DFT results

* Sn₂Ti₂SSe₇ (P3m1), S_Se× (site 7 of 7), 36-atom supercell, elemental reference states: r²SCAN+rVV10+SOC (remark: doubtful: it includes the strain energy of another functional's geometry) E_f -0.28 eV
* CrCsSe₂(112̄0) surface (R3̄m), 9.6 Å thin film: HSE VBM depth below vacuum 3.65 eV
* Ba4ZrRu3O12 (R-3m): BEEF-vdW (remark: doubtful: it includes the strain energy of another functional's geometry) ΔEf -2.27 eV/atom
* Fe₂VNb (P4/mmm), W_V, 1 out of 8: r²SCAN (remark: doubtful) energy of substitution 0.70 eV
* AgAlTe2 (I-42d), Zr substituting for Al, 1 in 10: HSE lattice parameter a 6.384 angstrom, unit cell dimension c 12.26 angstrom, mean dopant–neighbour distance over the 4 closest atoms 2.805 angstrom, volume change per atom 1.292 %
* CdPbBr₂I₂ (C2/m), atomically thin sheet, 3-layer-thick film: rVV10 mh* (harmonic average over directions) 0.672 m₀
* Mn₃Cs₂Se₄ (Ibam): HISS (remark: not the ground state) computed max. energy gap near EF 2.892 eV, computed energy gap between occupied and unoccupied states 2.892 eV, maximum local spin moment 4.618 μB
* LaSc2Ga2 (I4/mmm): GGA-PBEsol cell volume per atom 23.3 Å³ per atom
* RhPtNiAl3 (P4mm), Ga substituting for Al (next to 6 Al, 4 Pt and 4 Rh), 1 in 12: r²SCAN+rVV10 density of states within about 0.4 eV of the Fermi energy 0.364 states/eV per atom
* RuMoV (P4/nmm): rev-vdW-DF2 density of states within about 0.2 eV of the Fermi energy 0.749 states/eV per atom
* TiSiC2 (P-4m2): AM05 elastic modulus C13 138.3 GPa, elastic modulus C33 303.4 GPa, elastic modulus C44 45.24 GPa, Hill-averaged Poisson ratio 0.365
* AuY₂Mg(110) surface (P4/mmm), 10.4 Å thin film: HISS+SOC vacuum work function 3.66 eV
* Ge₂As₂Te₅ (P3̄m1), Sn_Ge, 1 out of 8: rVV10 energy of substitution -0.31 eV
* fergusonite YNbO4 (C2/c), La substituting for Y, 1 in 8: vdW-DF3-opt2 energy of substitution 0.47 eV
* Sc5SbTe4 (I4/m): GGA-PBEsol ΔEf -1.15 eV/atom
* Y₂FrF₇ (Cmmm), V_Y×, 30-atom supercell, elemental reference states: HSE E_f 20.66 eV
* sulphotsumoite (Bi₃Te₂S), Ru_Bi (next to 3 S), 1 out of 18: r²SCAN+D3(BJ) lattice parameter a 4.328 angstrom, unit cell dimension c 22.92 angstrom, mean dopant–neighbour distance over the 3 closest atoms 2.348 angstrom, volume change per atom -3.465 %
* MoNb₅(010) surface (Cmmm), 13.7 Å thin film: r²SCAN density of states within about 0.2 eV of the Fermi energy 1.096 states/eV per atom
* Sr5NbV3O15 (P3m1): GGA-PBEsol cell volume per atom 12.0 Å³ per atom
* CuRh₄Sc₃(101̄0) surface (R3̄m), 3.8 Å thin film: HSE (remark: doubtful: it includes the strain energy of another functional's geometry) E_surf 1.96 J/m²
* ZnBe₂Se₃ (Cc): PET-OMAD-S (machine-learned potential) cell volume per atom 18.5 Å³ per atom
* zinc-blende CdSe (F4̄3m): GGA-PBEsol cell volume per atom 28.0 Å³ per atom; vs experiment: CdSe (P63mc): volume = 28.05 Å³/atom (diffraction)
* ZrLiCsF₆ (P312), Heᵢ×, 27-atom supercell, elemental reference states: r²SCAN E_f 0.04 eV
* NbMo3S8, neutral Mo vacancy (site 3 of 3) in a sheet, 36-atom cell, from the pure elements: optB88-vdW (remark: doubtful: it includes the strain energy of another functional's geometry) E_f 6.38 eV